Simulation summary

* Pb2YNbO6 in C2/m, No. 12: HSE06 calculated energy band gap 3.13 eV
* FeCr2S4 in Fd-3m, No. 227, +1% uniaxial strain along [001], other dimensions held: r²SCAN magnetic moment per atom 0.29 Bohr magnetons per atom; vs experimental value: unstrained FeCr2S4 (normal spinel, Fd-3m): saturation moment per atom = 0.2686 μB (single crystal, 4.2 K, SQUID magnetometry)
* Mn2Co2Ni3 in Cmmm: r²SCAN (remark: not the ground state) enthalpy of formation -0.03 eV atom⁻¹
* CuAs2O4 in P42/mbc, +1.5% biaxial strain in the (110) plane, other dimensions held: rev-vdW-DF2 magnetic moment per atom 0.14 Bohr magnetons per atom; vs experimental value: CuAs2O4 (P42/mbc): net moment = 0.15 μB/atom (at 1.85 K, by SQUID magnetometry, on randomly oriented crystals)
* Zn2HgSe3 in P1, No. 1: LDA (remark: doubtful: the gap is so narrow that the bands may be inverted) orientationally averaged effective hole mass (harmonic average) 0.438 m0
* Al2Ti2O7 in C2/m, No. 12: SevenNet-l3i5 (machine-learned potential) enthalpy of formation -2.92 eV atom⁻¹
* CaIrGaSn in Cmc2_1, No. 36, at 1.5 GPa: rev-vdW-DF2 N(E) within ~0.2 eV of EF 0.474 states/eV per atom
* SrCd6Zn4 in P-6m2, No. 187: MACE-MPA-0 (machine-learned potential) (remark: without LO-TO splitting) highest-frequency Γ mode without LO–TO splitting 137 cm⁻¹
* TiFeNiZn in F-43m, No. 216, on the lattice of TiFeNiAl: PBEsol N(E) within ~0.2 eV of EF 0.318 states/eV per atom, average Fermi velocity 2.760 10⁵ m/s, G_VRH 81.44 GPa, isotropic Young's modulus in the Voigt–Reuss–Hill (VRH) scheme 212.3 GPa, elastic stiffness coefficient c11 254.4 GPa, elastic stiffness coefficient c12 142.7 GPa
* MnSn2 in I4/mcm: optPBE-vdW calculated energy band gap 0.00 eV
* VWO4 in Pmc2_1, No. 26, on the lattice of TiVO4: r2SCAN-L calculated energy band gap 0.00 eV
* Hf3MoC4 in I4/mmm: PBEsol lowest Γ-point phonon frequency excluding acoustic modes (imaginary reported as negative) 162.3 cm⁻¹
* NiAgGa4 in P4/mmm, No. 123: PBEsol+SOC N(E) within ~0.2 eV of EF 0.357 states/eV per atom
* TiNbSn2As2 in P4mm, No. 99: PBEsol+DMFT largest persistent d-electron local moment in the paramagnet 0.100 Bohr magnetons, maximum equal-time d-shell moment 1.746 Bohr magnetons, effective mass enhancement 1.111
* Pu5Si3 in I4/mcm, No. 140: BLYP+SOC N(E) within ~0.4 eV of EF 2.636 states/eV per atom, largest local spin magnetic moment μ_spin 4.721 Bohr magnetons, largest absolute orbital contribution to an atom's magnetic moment 2.238 Bohr magnetons
* YWO4 in I4_1/a, No. 88: PBEsol V/N 12.2 Å³/atom
* AgBGeS4 in I-4, No. 82: PBEsol me* 0.38 m0
* SeF6 in Im-3m, No. 229, at 6 GPa: RS-DDH calculated energy band gap 10.24 eV
* C28H22O2S4 in P2_1/c, No. 14, at 1 GPa: HSE06+D3(BJ) (remark: doubtful: the cell isn't fully relaxed) lowest Γ-point phonon frequency excluding acoustic modes (imaginary reported as negative) 18.80 cm⁻¹
* Hf5C4O in R-3m, -3% uniaxial strain along [11-20]: PBEsol N(E) within ~0.2 eV of EF 0.275 states/eV per atom, total energy per atom referenced to zero strain 15.09 meV atom⁻¹, uniaxial tensile stress (negative in compression) -13.37 GPa
* CoNi2Cu2 in P-3m1: MACE-MPA-0 (machine-learned potential) lowest Γ-point phonon frequency excluding acoustic modes (imaginary reported as negative) 75.15 cm⁻¹
* CaMnCl4 in P2/m, No. 10: PBEsol (remark: doubtful: it includes the strain energy of another functional's geometry) enthalpy of formation -1.72 eV atom⁻¹
* L12 HfPt3: HSE12s VRH Poisson's ratio 0.288, aggregate compressional wave velocity VP 4.596 km s⁻¹, S-wave velocity of the polycrystalline material 2.508 km s⁻¹, Debye temperature ΘD from the average sound velocity 330.8 K
* TiV4 in Fmmm, on the lattice of TiNb4: r²SCAN N(E) within ~0.2 eV of EF 1.161 states/eV per atom, spin polarization near the Fermi level -10.40 %, largest local spin magnetic moment μ_spin 1.449 Bohr magnetons